Computed values

Formula, Space group, Case, Method, Remark, Result, measured
monoclinic SrCaCd₄As₄, #12, -, PET-OMAD-S (machine-learned potential), -, Hill-averaged shear modulus G_H 28.94 GPa; aggregate Young's modulus Y (VRH) 73.07 GPa; Hill-averaged Poisson ratio 0.263; polycrystalline longitudinal sound velocity 3.870 km/s; shear sound speed (polycrystalline) 2.196 km/s; Debye characteristic temperature from elastic data 251.1 K, -
monoclinic MnHgSe₂, #8, -, DFT (PBE), -, maximum site-projected spin moment 4.103 Bohr magnetons, -
orthorhombic Ag₂Nb₃S₆Te, #38, "+3% biaxial strain in the (001) plane, other dimensions held", DFT (PBEsol), -, "mean density of states in a window of roughly ±0.4 eV centred on E_F 0.386 states/eV per atom; strain energy E_s 22.16 meV/atom; average in-plane normal stress (+ tensile, − compressive) 5.844 GPa", -
rhombohedral ordered Mg₀.₅Zn₀.₅O, #166, -, DFT (PBE), -, calculated minimum direct band gap 2.716 eV, "Mg0.5Zn0.5O (alloy, P63mc): band gap = 4.5 eV (film)"
K2RuMoO6, P4/mmm, -, AM05, -, calculated energy gap 0.00 eV, -
CdI2-type magnesium iodide, -, -, vdW-DF2, doubtful, electron band mass 0.53 m_0, -
TiPtSTe3, -, sheet, DFT (PBEsol), doubtful, WF 4.41 eV, -
monoclinic In₃PAsBi, #6, -, MACE-MPA-0 (machine-learned potential), -, K_0 45 GPa, -